Crystal, Symmetry, System, Method, Remark, Result, expt.
Sr2Ga2GeO7, P-421m, -, DFT-HSE06, -, calculated band gap 4.79 eV, -
Ni3CoO6, R-3, -, DFT-r2SCAN, -, maximum on-site magnetic moment 1.26 μB; magnetization 0.40 T; absolute spin polarisation at the Fermi level 100 %; energy advantage of parallel spin alignment over the best alternative arrangement 7 meV per magnetic atom, -
CuHg2GaSe4, "I-42m, #121", -, r2SCAN+rVV10, -, crystallographic density Dx 7.05 g/cm³; energy relative to competing phases 24 meV/atom; atomisation energy per atom 2.81 eV per atom; DOS at EF 0.00 per eV per atom, -
TlHoSe2, R-3m, -, r2SCAN+rVV10, 4f levels left out, calculated band gap 1.41 eV, -
In2SiSe, I-42d, (101) surface, DFT-r2SCAN, -, surface energy γ 0.67 J m⁻², -
chalcopyrite CdSiAs2, -, -, the Wannier-Mott model (on r2SCAN's masses and permittivity), by the Wannier-Mott model, calculated exciton binding energy Eb accounted for in the optical band gap 0.01 eV, -
Zr6Cu16Al7, "Fm-3m, #225", -, DFT-r2SCAN, -, total magnetic moment per atom 0.00 Bohr magnetons per atom, -
LiTiCoSi, "F-43m, #216", -, DFT-r2SCAN, -, G-modulus 116 GPa; Young's modulus E 280 GPa, -
TiOF, P21/c, (100) surface, RPBE, -, energy of nitrogen adsorption with the revised Perdew–Burke–Ernzerhof (RPBE) functional 0.02 eV, -
Bi3GaS6, "Cmc2_1, #36", -, DFT-r2SCAN, -, atomic volume 24.8 Å³/atom, -
NaCHN4·H2O, "Pmma, #51", "scheme: MBD-FI, parts: layers", HSE06 without dispersion (on r2SCAN+rVV10's structures), -, "E_exf (HSE06, no dispersion) 40.4 meV Å⁻²", -
ZrRhSb, F-43m, -, DD-RSH-CAM with spin-orbit coupling, -, offset of the lowest direct gap above the band gap calculated with DD-RSH-CAM 0.99 eV, -
KSbO3, "Fd-3m, #227", -, r2SCAN+rVV10, -, crystallographic density Dx 4.83 g/cm³; energy relative to competing phases 19 meV/atom; atomisation energy per atom 4.25 eV per atom, -
LiBi, P4/mmm, -, DFT-r2SCAN, -, ΔEf -0.41 eV per atom, -
YZr4N4, "C2/m, #12", -, r2SCAN+rVV10, -, total magnetic moment per atom 0.00 Bohr magnetons per atom, -
Y4Zr3O12, "P-1, #2", "neutral point defect V_O, oxygen chemical potential at its upper limit", DFT-r2SCAN, -, formation energy E_f 6.67 eV, -
ScZr3N, Pm-3m, -, "r2SCAN, harmonic", -, "lowest Γ-point optical phonon frequency (r2SCAN, negative if imaginary) 132 1/cm; highest optical phonon frequency at the Gamma point calculated with r2SCAN without LO/TO splitting 466 1/cm; minimum r2SCAN phonon frequency at cell-doubling zone-boundary points (negative if imaginary) -31 1/cm; most negative vibrational frequency with the r2SCAN meta-GGA (0 if all frequencies are real) -31 1/cm; highest lattice vibrational frequency from the r2SCAN meta-GGA 483 1/cm", -
Ba2Zn5Ge3, "P4mm, #99", -, r2SCAN+rVV10, -, surface energy weighted by Wulff facet area fractions 0.92 J m⁻²; fractional area of the dominant set of symmetry-equivalent faces on the Wulff polyhedron 38 %; flatness of the crystal's equilibrium form 1.104; elongation of the Wulff polyhedron 1; Wulff shape sphericity Ψ 0.96; E_form (5 nm NP) -0.267 eV per atom, -
Al2Te2Se(010), "Cc, #9", slab: large, the study of adsorption in HSE06+D4 (starting from r2SCAN+rVV10's structures), -, E_ads of CO (HSE06+D4) -0.67 eV, -
SrMgAg, "Pnma, #62", -, DFT-r2SCAN, -, atomic volume 27.8 Å³/atom, -
xenotime YPO4, I41/amd, -, r2SCAN+rVV10, -, ΔEf -3.35 eV per atom, -
CaVO2(10-14), "R-3m, #166", -, r2SCAN+U, -, valence band maximum below the vacuum level 1.93 eV, -
SrCaCrNbO6, "Pc, #7", -, DFT-r2SCAN, -, ΔEf -3.07 eV per atom, -
Ti4NiBi2, "I4/mcm, #140", -, DFT-r2SCAN, -, calculated band gap 0.00 eV, -
Li4MgSb2, R3m, -, r2SCAN+rVV10, -, flatness of the crystal's equilibrium form 1, -
C40 HfSn2, -, -, DFT-r2SCAN, -, G-modulus 63 GPa; Young's modulus E 157 GPa, -
Cu2CdGeTe3Se, Cm, -, DFT-HSE06, -, calculated band gap 0.65 eV, -
Ga2MoO6, "P4_2/mnm, #136", -, r2SCAN+rVV10, -, ε_STH − ε_VBM 1.31 eV; energy gain upon hole self-trapping 0.30 eV, -
SrNb2O4, "Pbcm, #57", -, DFT-HSE06, -, calculated smallest direct gap 2.20 eV; crystallographic density Dx 6.05 g/cm³; energy relative to competing phases -49 meV/atom, -
Ba2CuO2Br2, "I4/mmm, #139", -, r2SCAN+rVV10, -, incompressibility 48 GPa, -
SrZnO2, "Pnma, #62", -, PBE0, -, atomic volume 13.8 Å³/atom, volume 13.90 Å³/atom (diffraction)
ZrNb(PO4)3, "R3c, #161", -, DFT-HSE06, -, atomic volume 14.8 Å³/atom, -